crystal & space group & case & functional & result & observed \\
\hline
Y2MnFeO6 & P21/c & - & PBE+U & atomic volume 11.6 Å^3/atom & - \\
ordered Hg0.25Zn0.75S0.5Se0.5 & P3m1 & - & DFT-PBEsol & electron band mass 0.08 mₑ & - \\
ordered Si0.5Ge0.5 & Pmma & (100) in-plane biaxial strain of -3% & HSEsol & calculated E_g (direct) 0.369 eV & - \\
YAlSe3 & R-3c & - & DFT-PBEsol & atomic volume 22.3 Å^3/atom & - \\
Pb2BiNbO6 & Pmm2 & - & DFT (LDA) & electron band mass 0.50 mₑ & - \\
SrAl2B2S7 & R32 & - & DFT-PBEsol & electron band mass 0.96 mₑ & - \\
SnSi2CGe2 & Imm2 & (001) in-plane biaxial strain of +2% & DFT-PBEsol & a-axis lattice constant 3.686 Å; b lattice parameter 3.914 Å; cell length c 16.17 Å; crystal density 4.730 g/cm^3; mean nearest-neighbour (NN) spacing 2.245 Å; shortest C nearest-neighbour distance 2.052 Å & - \\
Ni (nickel) & Fm-3m & - & DFT (LDA) & electronic density of states near the Fermi level (within about 0.2 eV) 1.591 states/eV per atom; average electron speed at the Fermi level 2.985 10⁵ m/s; DOS spin polarization near E_F -79.55 %; largest single-site spin moment (m_max) 0.633 μB & ordered moment = 0.6 μB (for Ni, reduced to saturation at 0 K) \\